When Rb2I2BrCl3 (R3m) is calculated with r2SCAN, the volume is 35.0 Å³/atom.

When MgCaO2 (R3m, No. 160) (at 4 GPa) is calculated with AM05, the volume is 14.1 Å³/atom.

We ran PET-MAD-S 1.6 (machine-learned potential) on Rh2CuPb (Fm-3m, No. 225) and found that its volume is 15.3 Å³/atom.

We ran r2SCAN on Ba2HfZrO6 (P4/mmm) (-0.8% biaxial strain in the (001) plane) and found that its volume is 14.5 Å³/atom.

We ran r2SCAN on Ba4Pd2CuAuP4 (Imm2, No. 44) and found that its volume is 24.5 Å³/atom.

When CsScO2 (P4/nmm, No. 129) is calculated with LDA, the volume is 17.9 Å³/atom.

We ran r2SCAN on Ba2SrRuSe6 (R-3) (remark: doubtful) and found that its volume is 29.8 Å³/atom.

When Ru2Ni4Al3Ge3 (I4/mmm, No. 139) is calculated with r2SCAN, the volume is 12.4 Å³/atom.

When PtGe2 (platinum digermanide) (Pnnm, No. 58) is calculated with r2SCAN-L, the volume is 18.1 Å³/atom. Measurements on it find a volume of 17.39 Å³/atom (diffraction).

We ran HSE06 on Ag2ZnGeS2Se2 (Fmm2, No. 42) and found that its volume is 23.4 Å³/atom.

When MnP-type PdSi (Pnma) (-1.2% uniaxial strain along [001]) is calculated with r2SCAN, the volume is 14.7 Å³/atom. Experimentally, unstrained PdSi (Pnma) has a volume of 14.51 Å³/atom (diffraction).

When HgZn5Se2Te4 (P3m1, No. 156) is calculated with r2SCAN, the volume is 27.7 Å³/atom.

We ran PBEsol on Sr2FeO2F2 (I4/mmm, No. 139) and found that its volume is 14.1 Å³/atom.

When ScC2 (P6/mmm) is calculated with PET-OMAD-S (machine-learned potential) (remark: doubtful: it relaxed to a cell whose proportions differ from the given one's by over 8%), the volume is 8.3 Å³/atom.

We ran PBEsol on Au3CuAg2 (C2/m, No. 12) and found that its volume is 16.0 Å³/atom.

We ran PET-OMat-S+D3(BJ) (machine-learned potential) on HfZrPtSe3STe2 (Cm, No. 8) and found that its volume is 23.9 Å³/atom.

We ran MACE-MPA-0 (machine-learned potential) on BaCa8As2P4 (P1, No. 1) and found that its volume is 28.7 Å³/atom.

We ran HSE06+D3(BJ) on rhombohedral Bi2Te3 (R-3m) (-3% uniaxial strain along [11-20]) and found that its volume is 32.0 Å³/atom. In experiments on unstrained Bi2Te3 (R-3m), the volume is 33.87 Å³/atom (diffraction).

We ran PET-MAD-S 1.6 (machine-learned potential) on YAl2GaN4 (Pmm2, No. 25) and found that its volume is 12.3 Å³/atom.

We ran PBEsol on CaCo2Si2 (I4/mmm, No. 139) (+2% uniaxial deformation along [110]) and found that its volume is 14.7 Å³/atom.

We ran r2SCAN+D3(BJ)-ATM on Zr2TiS3H3Br3 (Cm, No. 8) and found that its volume is 17.4 Å³/atom.

We ran BEEF-vdW on BaSrLa2F10 (C2, No. 5) and found that its volume is 16.8 Å³/atom.

When Sn7Se2Te5 (C2/m, No. 12) is calculated with PET-OMAD-S (machine-learned potential), the volume is 29.6 Å³/atom.

When MnNi3 (R-3m, No. 166) is calculated with HSE06, the volume is 11.6 Å³/atom. Measurements on MnNi3 (Pm-3m) find a volume of 11.60 Å³/atom (diffraction).